First-principles data

| Crystal | Space group | System | experimental value | Method | Remark | Result |
|---|---|---|---|---|---|---|
| PdPt3GeSi | Pmma | - | - | MACE-MPA-0 (machine-learned potential) | without LO-TO splitting | highest zone-center phonon frequency 316 cm-1 |
| In6SSe2Te6 | - | sheet | - | PBE | - | density of states within about 0.2 eV of the Fermi level 0.356 states/eV per atom |
| RbH2PO3Te | Cm | - | - | PBEsol | - | shear modulus (Hill average) 12.86 GPa; Young's modulus (Hill average) 31.68 GPa; Poisson's ratio (Hill average) 0.231; longitudinal speed of sound in a polycrystal 3.234 km/s; transverse speed of sound in a polycrystal 1.912 km/s |
| K3NaCr2O8 | P-3m1 | +1% uniaxial strain along [0001] | - | r2SCAN | doubtful | hole mass (harmonic mean over directions) 4.017 m_e |
| lithium antimonate | R-3 | -4.5% biaxial strain in the (11-20) plane | unstrained LiSbO3 (Pnna): volume 10.78 Å³/atom (diffraction) | PBE | - | volume 11 Å³/atom |
| SnSiO4 | I-4 | - | - | MACE-MPA-0+D3(BJ) (machine-learned potential) | - | volume 18 Å³/atom |
| pyrochlore calcium pyrotantalate | - | +1.5% biaxial strain in the (111) plane | - | mBJ | - | theoretical band gap 3.1 eV |
| HfSi5N8 | I-4 | - | - | RPBE | doubtful: it includes the strain energy of another functional's geometry | formation energy -0.9 eV/atom |